DFT results

formula, space group, case, method, remark, result, measured
gamma''-NbNi₃, -, +1.5% (001) biaxial strain, PET-MAD-S 1.6 (machine-learned potential), -, energy relative to the unstrained structure 5.384 meV atom⁻¹; mean in-plane stress (negative in compression) 4.649 GPa, -
Sr2TiPt4Ga3, P-4m2, -, SevenNet-l3i5 (machine-learned potential), -, isotropic shear modulus μ (Hill approximation) 18.09 GPa; Young's modulus (Voigt–Reuss–Hill average) 51.11 GPa; elastic stiffness constant C11 114.0 GPa; elastic stiffness constant C12 78.65 GPa; elastic stiffness constant C13 93.42 GPa; elastic stiffness constant C33 134.4 GPa, -
tetragonal cadmium zinc sulfide Cd₂ZnS₃, No. 139, -, DFT (PBEsol), -, ΔH_f -0.50 eV atom⁻¹, -
monoclinic magnesium zinc molybdenum oxide MgZnMo₂O₈, No. 3, -, r2SCAN meta-GGA, -, effective mass of electrons 1.45 m₀, -
trigonal Pt-Ag-Cu-In compound Pt₃AgCu₄In₄, No. 156, -, SG4, -, volume per atom 15.8 Å³ per atom, -
orthorhombic strontium zirconium oxide SrZrO₃, No. 63, pressurized to 7.5 GPa, PET-MAD-S 1.6 (machine-learned potential), -, volume per atom 13.3 Å³ per atom, SrZrO3 (Pnma) at ambient pressure: volume 13.79 Å³/atom (diffraction)
tetragonal Zn-Ni-Au compound Zn₉Ni₂Au, No. 123, -, HSE06 hybrid DFT, -, electronic density of states near the Fermi level (within about 0.4 eV) 0.227 states/eV per atom, -
CaYCo, Cmcm, spins alternating (100) planes, DFT (PBEsol), -, volume per atom 25.8 Å³ per atom, -
In3Te4, R-3m, +3% uniaxial strain along [0001], optB86b-vdW, -, calculated band gap 0.00 eV, -
rhombohedral nickel platinum oxide NiPtO₃, No. 148, -, DFT-LDA, doubtful: it includes the strain energy of another functional's geometry, ΔH_f -0.88 eV atom⁻¹, -
monoclinic Pt-Cu-Al compound Pt₂CuAl, No. 10, under uniaxial strain of -1% in the [001] direction, DFT (PBEsol), -, electronic density of states near the Fermi level (within about 0.2 eV) 0.506 states/eV per atom; ⟨v_F⟩ 4.886 10⁵ m/s; energy relative to the unstrained structure 0.620 meV atom⁻¹; uniaxial stress σ (positive in tension) -1.274 GPa, -
monoclinic palladium tin selenide PdSnSe₃, No. 12, -, r2SCAN meta-GGA, -, hole eff. mass (directional harmonic avg.) 1.070 m₀, -
monoclinic Co-Ir-Al compound CoIr₂Al₄, No. 12, -, PBEsol+DMFT, -, largest paramagnetic-state d-shell local moment at long times 0.388 μ_B; largest equal-time local magnetic moment of any d shell 1.389 μ_B; mass enhancement m*/m 1.321, -
TiSe3, Cmcm, -, r2SCAN+D3(BJ), -, electronic density of states near the Fermi level (within about 0.2 eV) 0.066 states/eV per atom, -
rhombohedral rhenium fluoride ReF₆, No. 148, -, rVV10, -, total magnetic moment per atom 0.14 μB/atom, -
trigonal molybdenum titanium tin sulfide MoTi₂SnS₈, No. 156, -, HSE06 hybrid DFT, doubtful: it includes the strain energy of another functional's geometry, ΔH_f -0.91 eV atom⁻¹, -
trigonal scandium gallium silicide ScGaSi₂, No. 164, -, DFT (PBEsol), -, electronic density of states near the Fermi level (within about 0.2 eV) 0.309 states/eV per atom, -
trigonal indium tin gallium fluoride InSnGaF₆, No. 143, -, r2SCAN+rVV10, -, ΔH_f -2.50 eV atom⁻¹, -
monoclinic Ti-Ta-Nb compound Ti₁₀TaNb, No. 12, -, vdW-DF-C09, -, calculated band gap 0.00 eV, -
hexagonal W-Al compound WAl₂, No. 181, -, PET-MAD-S 1.6 (machine-learned potential), -, volume per atom 15.1 Å³ per atom, -
tetragonal Ag₂MnGeSe₄, No. 121, -, r2SCAN meta-GGA, -, total magnetic moment per atom 0.62 μB/atom, -
Pt7Ni, Fm-3m, spins alternating (111) planes, r2SCAN meta-GGA, -, electronic density of states near the Fermi level (within about 0.4 eV) 1.183 states/eV per atom; maximum spin magnetic moment on a single atom 1.078 μ_B, -
rhombohedral LiCoSi₂O₆, No. 146, -, DFT (PBEsol), -, ΔH_f -2.21 eV atom⁻¹, -
rhombohedral Cd₅Be₃Se₆Te₂, No. 160, -, r2SCAN meta-GGA, -, ΔH_f -0.60 eV atom⁻¹, -